[r²SCAN+rVV10] In5SnSb3Te (space group C2221): formation energy = -0.20 eV/atom
[DFT-HSE06] BiAsTe3 (space group No. 11): calculated least direct gap = 1.13 eV, calculated band gap with spin-orbit coupling = 0.39 eV
[r²SCAN+rVV10] PrOBr (space group No. 129): volume = 20.7 Å³/atom; vs experimental value: volume 20.59 Å³/atom (293 K, diffraction)
[DFT-r2SCAN] Sn2Te3 (space group No. 166): formation energy = -0.22 eV/atom
[DFT-r2SCAN] Gd2ICl5 (space group No. 6): shear modulus = 11 GPa, Young's modulus = 26 GPa
[DFT-r2SCAN] RaSr3Ti4O12 (space group No. 123): density = 5.90 g/cm³, energy above competing phases = 11 meV/atom, cohesive energy = 6.39 eV/atom
[DFT-r2SCAN] FeB-type HfSi, isolated Na solute atom: heat of solution of Na on Si's site = 3.57 eV, heat of solution of Na on Si's site at saturation = 3.57 eV, change of volume by one atom of Na on Si's site = 9.4 Å³
[a learned potential, in random cells that it relaxed and DFT didn't] L11 AgSbTe2, pair: Ag Sb: ordering energy by a learned potential, in cells that it relaxed and DFT didn't = 22 meV per atom